DFT results

With PBE+D3, we obtain for orthorhombic Li4BaNaSi2 (lithium barium sodium silicide) (#25) ((1,1) superlattice) (remark: doubtful: it includes the strain energy of another functional's geometry) a formation energy per atom of -0.2 eV per atom.
With LDA+SOC, we obtain for a two-dimensional structure of ZrSeTe (two monolayers in the same orientation, selenium above zirconium) an average DOS within approximately ±0.2 eV of the Fermi level of 0.272 states/eV per atom.
Calculations on orthorhombic HfCoNi intermetallic (#74) ((1,1) superlattice) with LDA (VWN) yield an average DOS within approximately ±0.4 eV of the Fermi level of 1.103 states/eV per atom, a spin polarization near E_F of -2.17 % and a maximum spin magnetic moment on a single atom of 0.049 μ_B.
Calculations on cubic SnSiO4 (#216) with PBEsol yield a density ρ of 2.603 g/cm³, an avg. NN distance r_NN of 1.664 Å, an a-axis lattice constant of 8.132 Å and a mean nearest-neighbour (NN) distance of tin for a coordination number of 4 of 1.906 Å.
With MACE-MPA-0 (machine-learned potential), we obtain for orthorhombic Pd2Fe2CoPtNi2 (#47) ((1,1) superlattice) a formation energy per atom of -0.1 eV per atom.
With PBEsol, we obtain for Cd4S2TeSe (P-4m2) (3 + 3 superlattice) a theoretical energy gap of 0.3 eV.
Calculations on a two-dimensional structure of InGaTe2 (indium gallium telluride) (two monolayers in the same orientation, tellurium above gallium) with PBEsol+D4 yield an interlayer binding energy of the bilayer of 0.348 J m-2.
Calculations on orthorhombic CrNi3 intermetallic (#59) with PBE (remark: not the ground state) yield a magnetic moment per atom of 0.2 μ_B/atom.
With rigid-ion Morse (force field), we obtain for rutile GeO2 (#136) a V/N of 9 Å³/atom. In the lab, it shows a volume of 9.26 Å³/atom (diffraction).
Calculations on rhombohedral PbSnSSe (#160) with B3PW91 yield a theoretical energy gap of 0.8 eV.
With optB88-vdW, we obtain for orthorhombic Ba3SrBiSb (barium strontium bismuth antimonide) (#44) ((1,1) superlattice) an average DOS within approximately ±0.4 eV of the Fermi level of 0.437 states/eV per atom, a Voigt–Reuss–Hill shear modulus of 14.87 GPa, an E_VRH of 37.33 GPa and a Γ-point frequency of the computational cell's topmost phonon branch of 114.2 cm-1.
With PBEsol, we obtain for rhombohedral ScInB2O6 (#155) ((2,2) superlattice) a formation energy per atom of -2.6 eV per atom.
Calculations on GaP (gallium phosphide) with PET-OMat-S+D3(BJ) (machine-learned potential) yield a V/N of 20 Å³/atom. As measured, it has a volume of 20.24 Å³/atom (diffraction).
With PBEsol, we obtain for tetragonal Pb2Sn2Se2TeS (#123) ((2,2) superlattice) a formation energy per atom of -0.4 eV per atom.
With PET-MAD-S 1.6 (machine-learned potential), we obtain for orthorhombic In4AsPSb2 (#17) ((2,2) superlattice) a V/N of 31 Å³/atom.
With PBEsol, we obtain for trigonal Ag2AlGaTe4 (silver aluminum gallium telluride) (#156) ((2,2) superlattice) a theoretical energy gap of 0.0 eV.
Calculations on a two-dimensional structure of WSSe (two monolayers stacked with a 180° twist, sulfur over hollow sites) with HSE06 yield a theoretical E_g (direct) of 1.683 eV.
Calculations on tetragonal Hf2Zn intermetallic (#139) with PBEsol yield a V/N of 19 Å³/atom.
Calculations on CuAu-ordered Ga2PAs (#115) with r2SCAN yield a m_h* (harmonic average over directions) of 0.176 mₑ, a Voigt–Reuss–Hill shear modulus of 52.61 GPa, an E_VRH of 129.4 GPa, an elastic stiffness constant C11 of 159.2 GPa, an elastic stiffness constant C12 of 25.50 GPa and an elastic stiffness constant C13 of 55.06 GPa.
Calculations on a two-dimensional structure of MoTe2 (molybdenum telluride) (bilayer, one layer rotated by 180°, Te directly above Te) with LDA yield a theoretical E_g (direct) of 1.214 eV.
Calculations on hexagonal NbMoSe2S2 (#187) ((4,4) superlattice) with PBE+D3(BJ) yield a V/N of 19 Å³/atom.
Calculations on 1T-TiSe2 (#164) with PBE+D3(BJ) yield an a-axis lattice constant of 3.481 Å, a c-axis lattice parameter of 5.850 Å, a density ρ of 5.568 g/cm³, an avg. NN distance r_NN of 2.541 Å and a mean nearest-neighbour (NN) distance of titanium for a coordination number of 6 of 2.541 Å. Measurements on it find a = 3.537, c = 6.007 Å (1T, powder) and a density of 5.26 g/cm³ (hexagonal).
Calculations on trigonal Ni2Cu2AlIn intermetallic (#156) ((1,1) superlattice) with PET-OMat-S (machine-learned potential) yield an elastic stiffness constant C44 of 51.49 GPa.
Calculations on a two-dimensional structure of GaTe (gallium telluride) (two monolayers stacked with a 180° twist, tellurium over hollow sites) with HSE06@PBE yield a conduction band minimum below the vacuum level of 3.7 eV.